Relaxed structures from a DFT study of B on Nb's site in Nb2O5 (C2/c)

They can include metastable forms and reference structures, such as a clean host or a free molecule. Learned potentials proposed many of the starting structures, and made any amorphous part.

A periodic cell (BNb47O120, charge +3, atomic moments summing to 0.9 μB), relaxed in r2SCAN with forces of up to 0.31 eV/Å left:
168
Lattice="-12.7944 0 -0.0595 -3.5454 7.3394 -10.813 -3.5454 -7.3394 -10.813" pbc="T T T"
O -17.402 0.036 -20.864
O -7.325 0.608 -19.905
O -10.205 -0.361 -19.637
O -12.763 0.31 -19.184
B -6.45 1.208 -19.046
O -15.705 -0.329 -18.766
O -18.375 0.469 -18.301
O -11.725 -2.072 -18.245
Nb -12.784 1.297 -17.657
O -14.607 1.976 -17.685
Nb -9.945 -1.175 -17.555
Nb -16.359 1.214 -17.626
Nb -6.422 -1.333 -17.501
O -8.155 -0.475 -17.506
O -17.362 -2.066 -16.985
O -10.978 0.384 -16.955
O -17.356 2.785 -17.001
O -13.513 -0.254 -16.528
O -7.12 -2.801 -16.401
O -7.108 2.179 -16.402
O -16.34 0.284 -16.086
O -9.934 2.764 -16.07
O -9.925 -2.16 -16.021
O -12.456 -2.772 -15.563
O -12.469 2.094 -15.603
O -6.054 -0.378 -15.525
Nb -13.501 -1.213 -14.989
Nb -13.464 3.629 -14.956
O -8.879 -4.447 -14.85
Nb -10.667 -3.693 -14.885
O -15.259 -1.976 -14.921
Nb -17.067 -1.275 -14.899
O -8.877 0.477 -14.878
Nb -10.627 1.247 -14.936
Nb -7.073 1.183 -14.887
O -15.25 2.895 -14.941
Nb -17.024 3.612 -14.942
Nb -7.089 -3.787 -14.826
O -11.655 -0.337 -14.258
O -5.26 -2.829 -14.203
O -5.271 2.086 -14.226
O -11.71 4.573 -14.245
O -14.174 0.329 -13.808
O -14.273 5.205 -13.837
O -14.211 -4.655 -13.665
O -7.77 -2.168 -13.73
O -7.799 2.725 -13.718
O -17.036 -5.187 -13.398
O -17.028 -0.285 -13.378
O -10.679 2.207 -13.381
O -17.028 4.614 -13.414
O -10.657 -2.692 -13.35
O -13.171 -2.002 -12.951
O -13.193 2.864 -12.881
O -6.756 -4.54 -12.827
O -6.745 0.362 -12.838
O -6.762 5.258 -12.847
Nb -14.061 -3.475 -12.273
Nb -11.259 -1.024 -12.323
Nb -14.19 1.293 -12.256
Nb -14.221 6.135 -12.311
Nb -11.333 -6.108 -12.215
O -9.571 -5.361 -12.167
Nb -4.92 -3.653 -12.167
O -15.924 -2.988 -12.168
Nb -7.712 -1.204 -12.189
O -9.516 -0.387 -12.189
Nb -4.964 1.289 -12.166
O -15.968 2.012 -12.237
Nb -11.383 3.749 -12.208
Nb -7.799 3.716 -12.195
O -9.595 4.449 -12.196
Nb -4.954 6.141 -12.178
Nb -7.773 -6.088 -12.15
O -12.45 -4.552 -11.564
O -12.36 0.408 -11.599
O -5.958 -2.103 -11.525
O -5.982 2.821 -11.521
O -12.421 5.327 -11.486
O -14.879 -0.296 -11.107
O -8.508 -2.71 -11.044
O -8.505 2.191 -11.02
O -14.88 4.738 -11.005
O -8.496 7.043 -11.029
O -11.382 -2.087 -10.737
O -11.374 2.763 -10.68
O -11.378 -7.082 -10.649
O -4.884 -4.655 -10.633
O -4.945 0.293 -10.634
O -4.939 5.185 -10.63
O -13.944 -2.907 -10.221
O -13.884 2.099 -10.206
O -7.451 -5.239 -10.143
O -7.463 -0.353 -10.145
O -7.456 4.538 -10.147
O -13.883 -6.001 -10.016
Nb -11.984 -3.544 -9.66
O -10.284 -4.418 -9.553
Nb -14.912 -1.258 -9.562
Nb -5.596 -6.148 -9.471
Nb -8.477 -3.702 -9.511
O -3.887 -1.989 -9.484
Nb -5.67 -1.226 -9.465
O -10.293 0.48 -9.523
Nb -12.077 1.189 -9.524
Nb -8.495 1.192 -9.497
O -3.87 2.918 -9.488
Nb -14.883 3.637 -9.53
Nb -5.661 3.635 -9.46
Nb -11.921 6.009 -9.483
Nb -8.393 6.098 -9.472
O -10.209 5.302 -9.412
O -13.012 -5.397 -9.035
O -13.092 -0.382 -8.899
O -13.083 4.556 -8.876
O -6.702 -2.788 -8.833
O -6.692 2.095 -8.818
O -9.23 -2.145 -8.357
O -2.816 0.273 -8.332
O -9.215 2.724 -8.32
O -2.835 5.157 -8.287
O -2.849 -4.763 -8.175
O -5.731 -5.152 -7.955
O -12.124 -2.774 -8.018
O -12.078 2.174 -7.989
O -5.66 -0.272 -7.921
O -5.667 4.624 -7.929
O -8.215 -4.491 -7.455
O -14.608 -2.104 -7.527
O -8.187 0.375 -7.452
O -14.591 2.813 -7.503
Nb -6.408 -3.593 -6.803
O -4.604 -2.893 -6.806
Nb -12.784 -1.183 -6.838
Nb -9.219 -1.168 -6.821
O -11.015 -0.46 -6.84
Nb -6.395 1.285 -6.773
Nb -2.815 1.26 -6.793
O -4.597 1.986 -6.78
Nb -12.78 3.707 -6.816
Nb -9.215 3.718 -6.796
O -11.009 4.446 -6.806
Nb -2.815 -3.551 -6.694
O -13.81 0.348 -6.183
O -7.418 -2.059 -6.128
O -7.416 2.825 -6.104
O -9.936 -2.72 -5.67
O -3.536 -0.282 -5.61
O -9.943 2.207 -5.606
O -12.8 -2.185 -5.316
O -12.792 2.725 -5.285
O -6.387 0.298 -5.235
O -2.523 -2.824 -4.762
O -8.913 -0.336 -4.754
O -2.511 2.062 -4.727
O -5.326 -1.974 -4.081
Nb -7.109 -1.245 -4.101
Nb -3.54 -1.238 -4.061
O -11.71 0.447 -4.123
Nb -13.491 1.167 -4.123
Nb -9.936 1.198 -4.088
O -1.725 -0.371 -3.416
O -8.131 2.099 -3.393
O -4.237 0.289 -2.894
O -7.098 -0.273 -2.536
O -9.627 0.35 -2.035
O -12.433 -0.421 -1.394
O -2.41 0.361 -0.668

A periodic cell (BNb19O50, charge +2, atomic moments summing to 1.7 μB), relaxed in r2SCAN with forces of up to 1.61 eV/Å left:
70
Lattice="6.3972 -7.3394 0.0298 -7.8231 -2.4465 5.3619 -4.9713 -7.3394 -5.4214" pbc="T T T"
Nb -1.056 -13.399 -4.166
Nb -3.626 -10.895 -3.98
O -1.696 -15.106 -3.457
O 1.669 -13.124 -3.372
O -1.766 -10.171 -3.406
O 1.928 -11.939 -3.097
O -4.339 -9.475 -2.917
O -0.775 -12.585 -2.565
O -7.061 -10.133 -2.568
O -0.73 -7.668 -2.534
O -3.264 -11.935 -1.988
O 3.088 -9.529 -2.03
O -3.238 -7.042 -1.884
O 0.283 -5.4 -1.452
Nb -1.514 -11.06 -1.352
O 0.351 -10.39 -1.419
Nb -7.772 -8.563 -1.438
O -6.014 -7.763 -1.448
Nb -1.523 -6.188 -1.362
Nb 2.025 -6.133 -1.43
O -6.062 -12.811 -1.32
Nb -4.27 -8.496 -1.305
Nb -4.298 -13.529 -1.239
Nb 2.126 -10.837 -0.997
O -2.348 -14.343 -0.757
O -2.511 -4.579 -0.755
O -8.891 -11.933 -0.728
O -2.442 -9.49 -0.695
O 3.926 -7.044 -0.691
O -4.98 -5.272 -0.27
O -4.686 -15.167 -0.195
O -4.981 -10.124 -0.236
O 1.422 -7.66 -0.209
O 1.409 -2.673 -0.145
O -7.769 -14.552 0.129
O -7.75 -9.556 0.093
O -1.429 -12.01 0.213
O -1.417 -7.092 0.206
O -1.488 -2.24 0.165
O -10.249 -9.94 0.563
O -3.958 -12.667 0.666
B -10.336 -8.558 0.672
O -3.966 -7.769 0.708
O 2.325 -5.264 0.693
O -4.018 -2.843 0.721
O -6.785 -11.834 1.295
Nb -8.537 -11.069 1.281
Nb -4.992 -11.107 1.29
O -0.363 -9.388 1.347
O -6.732 -6.949 1.334
Nb -8.502 -6.212 1.291
Nb -4.971 -6.176 1.329
Nb -2.077 -3.8 1.346
Nb -2.164 -8.677 1.35
Nb 1.328 -8.487 1.437
O -0.34 -4.529 1.353
O -9.621 -7.858 1.688
O -3.192 -10.228 1.998
O -3.175 -5.307 2.002
O -5.732 -9.571 2.419
O 0.682 -7.029 2.488
O -5.698 -4.636 2.481
O -2.156 -7.671 2.867
O -8.604 -5.289 2.851
O -4.642 -2.101 3.316
O -4.689 -7.038 3.385
Nb -2.878 -11.02 4.014
Nb -2.902 -6.15 4.039
Nb -5.693 -3.617 4.001
O -1.113 -10.3 4.06

A periodic cell (BNb19O50, charge +4), relaxed in r2SCAN with forces of up to 0.58 eV/Å left:
70
Lattice="6.3972 -7.3394 0.0298 -7.8231 -2.4465 5.3619 -4.9713 -7.3394 -5.4214" pbc="T T T"
Nb -0.414 -13.581 -4.058
Nb -3.476 -10.995 -4.14
O -5.002 -6.913 -4.004
B -3.682 -7.264 -3.688
O -1.679 -15.008 -3.393
O -1.73 -10.145 -3.398
O -3.245 -4.583 -3.212
O -4.299 -9.541 -2.924
O -0.601 -12.514 -2.58
O -0.726 -7.565 -2.571
O -7.098 -10.078 -2.502
O -3.332 -7.112 -2.283
O -3.173 -11.827 -2.092
O 3.115 -9.431 -2.028
Nb -4.132 -13.262 -1.462
Nb -1.311 -10.903 -1.485
O 0.492 -10.321 -1.44
Nb -7.833 -8.498 -1.447
Nb -1.417 -6.166 -1.382
O -5.991 -12.793 -1.29
Nb -4.294 -8.673 -1.313
O -6.055 -7.833 -1.344
O 0.328 -5.364 -1.296
Nb 2.162 -5.941 -1.179
Nb 2.287 -10.842 -0.976
O -2.397 -9.445 -0.755
O -2.613 -14.329 -0.667
O -8.876 -11.86 -0.731
O -2.454 -4.578 -0.691
O 3.987 -6.993 -0.644
O -4.956 -5.227 -0.303
O 1.4 -2.756 -0.283
O -4.95 -10.181 -0.208
O 1.448 -7.622 -0.196
O -7.76 -14.461 0.141
O -1.53 -11.937 0.099
O -7.932 -9.454 0.139
O -1.46 -7.106 0.153
O -1.447 -2.232 0.161
O -3.931 -7.725 0.635
O -4.148 -12.7 0.722
O 2.507 -5.244 0.705
O -3.958 -2.799 0.719
O -10.581 -10.179 0.78
O -5.049 -13.901 1.004
Nb -8.581 -10.978 1.215
Nb -8.356 -6.06 1.236
O -6.829 -11.746 1.341
O -0.326 -9.332 1.312
O -6.7 -6.907 1.327
Nb -4.875 -6.145 1.292
Nb -2.128 -8.652 1.353
Nb 1.392 -8.463 1.41
O -0.267 -4.5 1.443
Nb -1.986 -3.741 1.398
Nb -5.151 -10.822 1.529
O -3.197 -10.178 1.998
O -9.693 -7.573 2.005
O -3.129 -5.251 1.979
O -5.681 -4.592 2.428
O -5.765 -9.373 2.518
O 0.644 -7.023 2.508
O -8.525 -5.145 2.795
O -2.139 -7.617 2.853
O -4.675 -2.059 3.346
O -4.64 -6.957 3.366
Nb -2.819 -10.966 4.023
O -1.08 -10.22 4.008
Nb -2.827 -6.084 4.046
Nb -5.69 -3.615 3.961

A periodic cell (BNb47O120, charge +4), relaxed in r2SCAN with forces of up to 0.36 eV/Å left:
168
Lattice="-12.7944 0 -0.0595 -3.5454 7.3394 -10.813 -3.5454 -7.3394 -10.813" pbc="T T T"
O -17.662 -0.366 -20.838
O -7.111 0.438 -20.208
B -18.59 0.092 -19.943
O -10.174 -0.357 -19.656
O -12.73 0.327 -19.159
O -15.655 -0.232 -18.818
O -18.246 0.242 -18.547
O -11.754 -2.062 -18.267
Nb -16.348 1.208 -17.651
Nb -9.96 -1.165 -17.585
O -8.166 -0.465 -17.57
Nb -12.772 1.304 -17.632
O -14.611 1.988 -17.648
Nb -6.433 -1.306 -17.501
O -17.405 2.776 -16.994
O -17.375 -2.095 -16.949
O -10.988 0.38 -16.937
O -13.521 -0.239 -16.52
O -7.081 2.136 -16.523
O -7.125 -2.785 -16.366
O -16.368 0.268 -16.11
O -9.883 2.74 -16.069
O -9.946 -2.159 -16.046
O -12.471 -2.767 -15.571
O -6.065 -0.356 -15.559
O -12.444 2.118 -15.573
Nb -13.509 -1.205 -14.985
Nb -10.677 -3.677 -14.891
O -15.268 -1.972 -14.908
Nb -17.072 -1.28 -14.902
O -8.864 0.482 -14.892
Nb -10.633 1.244 -14.913
Nb -7.079 1.211 -14.934
O -15.209 2.869 -14.869
Nb -16.945 3.603 -14.891
Nb -13.434 3.668 -14.889
O -8.894 -4.434 -14.834
Nb -7.118 -3.737 -14.781
O -5.27 -2.82 -14.172
O -11.662 -0.344 -14.234
O -5.272 2.1 -14.247
O -11.676 4.556 -14.223
O -14.246 -4.628 -13.781
O -14.177 0.321 -13.793
O -7.784 2.74 -13.757
O -7.8 -2.156 -13.708
O -14.218 5.189 -13.707
O -17.041 -5.186 -13.379
O -17.043 -0.271 -13.389
O -10.653 2.196 -13.359
O -17.028 4.601 -13.379
O -10.674 -2.7 -13.342
O -13.189 -2.017 -12.952
O -6.761 0.368 -12.865
O -6.766 -4.526 -12.792
O -13.156 2.831 -12.841
O -6.791 5.277 -12.838
Nb -14.066 -3.537 -12.362
Nb -11.297 -1.042 -12.305
Nb -11.405 -6.109 -12.213
O -15.913 -3.028 -12.15
Nb -7.719 -1.17 -12.171
O -9.543 -0.423 -12.153
Nb -14.194 1.281 -12.239
Nb -4.973 1.295 -12.182
O -15.979 2 -12.229
Nb -11.381 3.74 -12.168
Nb -7.806 3.708 -12.206
O -9.59 4.443 -12.194
Nb -4.992 6.142 -12.163
Nb -14.255 6.187 -12.18
O -9.611 -5.343 -12.124
Nb -4.927 -3.657 -12.139
Nb -7.819 -6.01 -12.03
O -12.362 0.404 -11.576
O -12.535 -4.547 -11.506
O -5.97 -2.099 -11.514
O -6.001 2.822 -11.53
O -12.422 5.299 -11.495
O -14.866 -0.281 -11.071
O -8.505 -2.732 -11.032
O -8.518 2.172 -11.041
O -14.938 4.606 -11.043
O -8.518 7.064 -11.023
O -11.519 -2.119 -10.727
O -11.492 -7.024 -10.646
O -4.891 -4.685 -10.619
O -4.95 0.299 -10.643
O -11.359 2.757 -10.634
O -4.961 5.185 -10.611
O -13.886 2.075 -10.167
O -7.499 4.539 -10.15
O -7.42 -5.26 -10.123
O -14.061 -2.887 -10.143
O -7.475 -0.353 -10.145
O -14.963 -4.082 -9.9
Nb -11.895 -3.591 -9.582
Nb -5.402 -6.267 -9.46
O -10.246 -4.452 -9.47
Nb -8.395 -3.702 -9.5
O -3.898 -1.964 -9.479
Nb -5.673 -1.208 -9.475
O -10.299 0.463 -9.497
Nb -12.073 1.201 -9.5
Nb -8.512 1.207 -9.496
O -3.917 2.891 -9.466
Nb -14.926 3.603 -9.527
Nb -5.692 3.64 -9.461
O -10.305 5.41 -9.475
Nb -12.103 6.045 -9.514
Nb -8.475 6.082 -9.475
Nb -15.034 -1.001 -9.4
O -13.244 -5.116 -8.84
O -6.68 -2.803 -8.837
O -13.116 -0.374 -8.846
O -6.718 2.086 -8.817
O -13.124 4.533 -8.829
O -14.609 -4.583 -8.716
O -9.229 -2.176 -8.347
O -2.917 0.421 -8.3
O -9.235 2.735 -8.332
O -2.884 5.116 -8.264
O -5.58 -5.2 -7.989
O -12.077 -2.695 -8.011
O -12.087 2.161 -7.955
O -5.666 -0.268 -7.917
O -5.7 4.609 -7.921
O -14.646 -2.067 -7.515
O -8.139 -4.518 -7.443
O -8.197 0.359 -7.445
O -14.611 2.817 -7.442
O -4.515 -2.991 -6.903
Nb -6.359 -3.656 -6.816
Nb -12.77 -1.154 -6.818
Nb -9.192 -1.209 -6.812
O -10.992 -0.475 -6.784
Nb -6.431 1.273 -6.771
Nb -12.783 3.713 -6.791
Nb -9.225 3.722 -6.797
O -11.012 4.454 -6.791
O -4.631 2.023 -6.733
Nb -2.858 1.368 -6.642
Nb -2.744 -3.436 -6.412
O -13.825 0.349 -6.159
O -7.372 -2.102 -6.141
O -7.435 2.82 -6.108
O -9.93 -2.72 -5.628
O -3.56 -0.275 -5.601
O -9.942 2.173 -5.634
O -12.843 -2.225 -5.316
O -12.798 2.716 -5.26
O -6.393 0.295 -5.228
O -8.891 -0.369 -4.754
O -2.572 -2.769 -4.678
O -2.529 2.07 -4.691
O -5.318 -1.982 -4.066
Nb -7.094 -1.255 -4.085
O -11.707 0.423 -4.119
Nb -13.465 1.17 -4.101
Nb -9.918 1.157 -4.124
Nb -3.621 -1.049 -3.945
O -1.738 -0.362 -3.396
O -8.166 2.114 -3.401
O -4.295 0.382 -2.868
O -7.12 -0.265 -2.529
O -9.668 0.381 -2.039
O -12.473 -0.424 -1.431
O -2.415 0.362 -0.659

A periodic cell (BNb19O50, charge +4), relaxed in r2SCAN with forces of up to 0.61 eV/Å left:
70
Lattice="6.3972 -7.3394 0.0298 -7.8231 -2.4465 5.3619 -4.9713 -7.3394 -5.4214" pbc="T T T"
Nb -3.567 -11.027 -4.184
Nb -0.678 -13.482 -4.104
O -5.268 -6.707 -3.709
O -1.757 -10.088 -3.467
O -1.708 -15.034 -3.385
O -4.296 -9.491 -2.985
B -4.37 -6.121 -2.859
O 2.11 -12.082 -2.762
O -0.804 -12.434 -2.585
O -7.098 -10.095 -2.528
O -0.829 -7.673 -2.532
O -3.277 -11.773 -2.13
O -3.466 -6.872 -2.088
O 3.196 -9.464 -2.023
Nb -1.332 -10.811 -1.544
Nb -7.8 -8.513 -1.49
Nb -4.194 -13.23 -1.447
O -6.052 -12.775 -1.357
O 0.402 -10.155 -1.374
Nb -4.288 -8.687 -1.376
Nb 2.116 -6.074 -1.364
O 0.308 -5.394 -1.423
O -6.054 -7.827 -1.3
Nb -1.439 -6.163 -1.341
Nb 2.205 -10.92 -1.245
O -2.455 -9.357 -0.793
O -2.558 -14.363 -0.736
O -8.917 -11.813 -0.703
O 3.969 -6.978 -0.662
O -2.434 -4.565 -0.734
O -4.995 -10.183 -0.262
O 1.433 -7.59 -0.179
O -4.985 -5.184 -0.231
O 1.412 -2.607 -0.233
O -7.819 -14.396 0.124
O -1.444 -11.824 0.073
O -7.921 -9.505 0.139
O -1.413 -7.051 0.214
O -1.414 -2.166 0.193
O -4.006 -12.713 0.617
O -3.936 -7.749 0.635
O 2.439 -5.217 0.641
O -3.942 -2.811 0.645
O -10.3 -9.551 0.685
O -10.287 -8.284 0.764
Nb -8.423 -5.9 1.145
O -6.791 -6.902 1.228
Nb -8.382 -11.074 1.262
O -0.356 -9.331 1.317
Nb -4.968 -6.233 1.263
O -0.357 -4.451 1.306
Nb -2.138 -3.736 1.335
O -6.711 -11.858 1.365
Nb -4.914 -11.061 1.357
Nb -2.141 -8.614 1.354
Nb 1.399 -8.558 1.365
O -9.442 -7.8 1.757
O -3.156 -10.195 1.943
O -3.204 -5.251 1.982
O -5.796 -4.619 2.323
O -5.687 -9.555 2.468
O 0.7 -7.089 2.576
O -8.551 -5.188 2.806
O -2.178 -7.629 2.877
O -4.7 -6.964 3.338
O -4.659 -2.11 3.331
Nb -5.713 -3.676 3.831
O -1.068 -10.211 4.018
Nb -2.894 -6.07 4.008
Nb -2.825 -10.971 4.058

A periodic cell (BNb47O120, charge +4), relaxed in r2SCAN with forces of up to 0.32 eV/Å left:
168
Lattice="-12.7944 0 -0.0595 -3.5454 7.3394 -10.813 -3.5454 -7.3394 -10.813" pbc="T T T"
O -17.4 0.186 -20.89
O -7.33 0.586 -19.903
O -10.212 -0.37 -19.632
O -12.778 0.298 -19.187
B -6.46 1.185 -19.038
O -15.726 -0.334 -18.771
O -18.365 0.448 -18.312
O -11.728 -2.081 -18.238
Nb -12.787 1.284 -17.659
O -14.611 1.959 -17.677
Nb -9.941 -1.185 -17.551
Nb -16.353 1.179 -17.588
Nb -6.427 -1.359 -17.493
O -8.155 -0.481 -17.5
O -17.368 -2.074 -16.979
O -10.98 0.375 -16.958
O -17.358 2.761 -17.002
O -13.517 -0.268 -16.532
O -7.133 -2.817 -16.395
O -7.11 2.167 -16.403
O -9.933 2.767 -16.078
O -9.926 -2.17 -16.012
O -16.323 0.273 -16.043
O -12.461 -2.778 -15.555
O -12.473 2.086 -15.608
O -6.051 -0.387 -15.521
Nb -13.519 -1.222 -14.991
Nb -10.622 1.26 -14.954
Nb -13.473 3.614 -14.961
Nb -10.674 -3.689 -14.88
O -15.268 -1.995 -14.919
Nb -17.081 -1.296 -14.882
O -8.882 0.467 -14.883
Nb -7.078 1.173 -14.884
O -15.258 2.881 -14.946
Nb -17.03 3.601 -14.942
O -8.895 -4.463 -14.84
Nb -7.107 -3.803 -14.818
O -11.655 -0.336 -14.272
O -5.274 -2.848 -14.194
O -5.277 2.075 -14.223
O -11.721 4.571 -14.246
O -14.293 5.191 -13.85
O -14.174 0.318 -13.806
O -14.22 -4.663 -13.654
O -7.779 -2.179 -13.727
O -7.806 2.709 -13.714
O -17.045 -5.195 -13.391
O -17.034 -0.305 -13.364
O -10.688 2.202 -13.384
O -17.034 4.601 -13.41
O -10.66 -2.693 -13.343
O -13.167 -2.007 -12.951
O -13.202 2.86 -12.882
O -6.767 -4.555 -12.821
O -6.748 0.35 -12.837
O -6.769 5.244 -12.848
Nb -11.255 -0.986 -12.369
Nb -14.079 -3.466 -12.275
Nb -14.2 1.288 -12.257
Nb -14.235 6.114 -12.326
Nb -11.324 -6.109 -12.243
O -9.578 -5.371 -12.152
Nb -4.929 -3.667 -12.163
O -15.935 -2.986 -12.164
Nb -7.714 -1.218 -12.185
O -9.513 -0.375 -12.196
Nb -4.971 1.279 -12.164
O -15.976 2.004 -12.237
Nb -11.39 3.737 -12.212
Nb -7.809 3.705 -12.191
O -9.605 4.441 -12.2
Nb -4.96 6.121 -12.181
Nb -7.768 -6.113 -12.147
O -12.363 0.412 -11.6
O -12.47 -4.575 -11.547
O -5.968 -2.115 -11.52
O -5.991 2.808 -11.515
O -12.438 5.322 -11.478
O -14.884 -0.306 -11.11
O -8.518 -2.712 -11.036
O -8.515 2.188 -11.013
O -14.888 4.745 -10.992
O -8.517 7.032 -11.023
O -11.351 -2.038 -10.744
O -11.383 2.76 -10.679
O -11.444 -7.084 -10.642
O -4.889 -4.671 -10.631
O -4.948 0.283 -10.629
O -4.946 5.173 -10.629
O -13.934 -2.908 -10.221
O -13.893 2.093 -10.208
O -7.456 -5.247 -10.138
O -7.466 -0.356 -10.141
O -7.461 4.53 -10.146
O -13.835 -5.871 -10.006
Nb -11.961 -3.449 -9.676
O -10.305 -4.419 -9.563
Nb -14.927 -1.251 -9.557
Nb -5.601 -6.159 -9.467
Nb -8.49 -3.717 -9.508
O -3.891 -2.001 -9.483
Nb -5.672 -1.23 -9.462
O -10.299 0.475 -9.517
Nb -12.083 1.184 -9.522
Nb -8.502 1.185 -9.49
O -3.877 2.905 -9.486
Nb -14.892 3.627 -9.528
Nb -5.666 3.624 -9.456
Nb -11.923 5.984 -9.478
Nb -8.394 6.088 -9.464
O -10.216 5.286 -9.406
O -12.991 -5.374 -9.032
O -13.099 -0.382 -8.896
O -13.093 4.548 -8.871
O -6.71 -2.794 -8.831
O -6.699 2.09 -8.809
O -9.235 -2.155 -8.349
O -2.826 0.267 -8.332
O -9.221 2.714 -8.311
O -2.847 5.142 -8.281
O -2.847 -4.788 -8.178
O -5.734 -5.163 -7.953
O -12.104 -2.753 -8.006
O -12.087 2.169 -7.986
O -5.663 -0.279 -7.916
O -5.671 4.621 -7.926
O -8.218 -4.501 -7.459
O -14.607 -2.119 -7.526
O -14.599 2.805 -7.501
O -8.189 0.368 -7.448
Nb -6.409 -3.588 -6.818
O -4.604 -2.903 -6.814
Nb -12.792 -1.181 -6.828
Nb -9.229 -1.172 -6.816
O -11.021 -0.458 -6.826
Nb -6.402 1.278 -6.766
Nb -2.826 1.256 -6.789
O -4.606 1.983 -6.774
Nb -12.785 3.695 -6.809
Nb -9.222 3.713 -6.79
O -11.016 4.441 -6.804
Nb -2.816 -3.565 -6.695
O -13.822 0.348 -6.178
O -7.424 -2.063 -6.123
O -7.424 2.815 -6.092
O -9.942 -2.726 -5.669
O -3.543 -0.292 -5.611
O -9.952 2.207 -5.595
O -12.814 -2.192 -5.311
O -12.8 2.717 -5.277
O -6.392 0.289 -5.227
O -2.53 -2.838 -4.766
O -8.916 -0.335 -4.747
O -2.523 2.052 -4.722
O -5.335 -1.986 -4.083
Nb -7.114 -1.255 -4.104
Nb -3.547 -1.252 -4.066
O -11.722 0.438 -4.122
Nb -13.504 1.159 -4.119
Nb -9.952 1.191 -4.083
O -1.736 -0.38 -3.415
O -8.141 2.091 -3.368
O -4.247 0.275 -2.894
O -7.098 -0.286 -2.523
O -9.638 0.332 -2.038
O -12.441 -0.432 -1.397
O -2.425 0.346 -0.667

A periodic cell (BNb19O50, charge +4), relaxed in r2SCAN with forces of up to 1.00 eV/Å left:
70
Lattice="6.3972 -7.3394 0.0298 -7.8231 -2.4465 5.3619 -4.9713 -7.3394 -5.4214" pbc="T T T"
Nb -1.001 -13.398 -4.101
Nb -3.547 -10.872 -4.105
O 1.134 -13.902 -4.048
O 1.996 -12.959 -3.73
B -2.441 -6.696 -3.544
O -1.718 -15.056 -3.423
O -1.718 -10.152 -3.409
O 1.537 -11.822 -3.334
O -4.281 -9.409 -2.971
O -0.819 -12.548 -2.509
O -7.07 -10.063 -2.525
O -0.624 -7.627 -2.528
O -3.061 -6.989 -2.254
O -3.244 -11.763 -2.074
O 3.135 -9.482 -2.075
O -5.999 -7.76 -1.452
Nb -4.156 -13.216 -1.368
O 0.435 -10.302 -1.424
Nb -7.801 -8.539 -1.393
Nb -4.24 -8.485 -1.387
Nb 2.186 -6.109 -1.442
O 0.417 -5.307 -1.37
O -6.019 -12.805 -1.318
Nb -1.381 -10.931 -1.338
Nb -1.31 -6.051 -1.283
Nb 2.231 -10.782 -1.012
O -2.596 -14.394 -0.698
O -8.866 -11.849 -0.731
O -2.409 -9.394 -0.749
O 3.947 -7.003 -0.716
O -2.454 -4.546 -0.737
O -4.953 -5.222 -0.358
O -4.897 -10.088 -0.302
O 1.402 -2.659 -0.253
O 1.433 -7.59 -0.181
O -7.875 -14.417 0.102
O -1.523 -11.998 0.144
O -7.734 -9.524 0.126
O -1.458 -2.2 0.14
O -1.377 -7.059 0.212
O -4.035 -12.734 0.643
O -3.928 -7.672 0.602
O 2.375 -5.208 0.672
O -3.986 -2.773 0.7
O -10.251 -10.004 0.778
O -6.755 -6.862 1.248
O -6.692 -11.843 1.255
Nb -8.439 -11.094 1.299
Nb -4.936 -11.041 1.27
O -0.363 -9.361 1.308
Nb -2.145 -8.616 1.33
Nb -8.554 -6.239 1.271
Nb -4.958 -6.114 1.251
Nb 1.322 -8.442 1.43
O -0.297 -4.451 1.393
Nb -2.039 -3.715 1.377
O -9.58 -7.898 1.932
O -3.161 -10.191 1.962
O -3.161 -5.225 1.951
O -5.702 -9.532 2.388
O -5.674 -4.56 2.43
O 0.662 -7.043 2.586
O -8.594 -5.237 2.793
O -2.151 -7.626 2.852
O -4.662 -6.983 3.3
O -4.629 -2.051 3.347
Nb -2.799 -10.978 3.988
Nb -2.874 -6.077 3.991
Nb -5.639 -3.596 3.966
O -1.063 -10.228 4.059

A periodic cell (BNb19O50, charge +3, atomic moments summing to 0.9 μB), relaxed in r2SCAN with forces of up to 0.35 eV/Å left:
70
Lattice="6.3972 -7.3394 0.0298 -7.8231 -2.4465 5.3619 -4.9713 -7.3394 -5.4214" pbc="T T T"
Nb -3.433 -11.006 -4.168
Nb -0.413 -13.621 -4.073
O -5.109 -7.072 -3.964
B -3.814 -7.745 -3.565
O -1.707 -15.007 -3.364
O -1.721 -10.154 -3.424
O -4.181 -9.104 -3.075
O -0.641 -12.513 -2.598
O -7.09 -10.028 -2.479
O -0.746 -7.637 -2.537
O -3.328 -7.086 -2.238
O -3.249 -11.685 -2.071
O 3.14 -9.503 -2.053
Nb -1.3 -10.912 -1.49
O 0.485 -10.254 -1.464
Nb -1.606 -6.171 -1.453
Nb -7.849 -8.431 -1.405
O 0.228 -5.414 -1.438
Nb -4.181 -13.098 -1.3
O -6.048 -12.737 -1.299
O -6.051 -7.802 -1.297
Nb 2.03 -6.01 -1.297
Nb -4.323 -8.664 -1.15
Nb 2.229 -10.767 -0.858
O -2.528 -14.238 -0.721
O -8.895 -11.88 -0.738
O -2.413 -9.441 -0.727
O -2.525 -4.541 -0.708
O 3.953 -6.997 -0.623
O -5.012 -10.203 -0.267
O -5 -5.15 -0.251
O 1.344 -2.757 -0.301
O 1.406 -7.566 -0.142
O -7.756 -14.484 0.135
O -1.409 -11.904 0.081
O -1.501 -7.05 0.124
O -1.492 -2.225 0.147
O -4.943 -15.004 0.182
O -7.951 -9.439 0.155
O -3.968 -7.682 0.591
O 2.444 -5.216 0.638
O -3.973 -12.561 0.661
O -10.578 -10.268 0.787
O -3.996 -2.718 0.811
Nb -8.606 -10.949 1.229
Nb -8.447 -6.006 1.245
O -6.815 -11.785 1.29
Nb -2.127 -8.632 1.341
O -6.734 -6.861 1.306
O -4.814 -14.896 1.4
O -0.334 -9.29 1.36
Nb -4.969 -6.076 1.355
Nb -2.014 -3.704 1.439
Nb -5.094 -11.051 1.462
Nb 1.343 -8.325 1.526
O -0.264 -4.382 1.496
O -9.64 -7.529 1.921
O -3.198 -10.121 2.006
O -3.14 -5.222 1.99
O -5.718 -9.525 2.52
O -5.68 -4.555 2.471
O 0.643 -6.959 2.65
O -2.154 -7.579 2.833
O -8.492 -5.084 2.801
O -4.684 -6.979 3.341
O -4.698 -2.022 3.414
Nb -2.844 -10.939 4.029
O -1.095 -10.181 4.048
Nb -2.884 -6.103 4.046
Nb -5.715 -3.568 4.038
